Computed values

Calculations on Bi3SbTe6 (space group R-3m) (at 4 GPa) with rev-vdW-DF2 yield a volume of 31 Å³/atom. With PBEsol, we obtain for MnFe₂Sn (space group P4/mmm, tetragonal) a net moment of 0.3 μB/atom. In experiments on MnFe2Sn (P63/mmc), the saturation moment per atom is 1.468 μB (polycrystal, 10 K).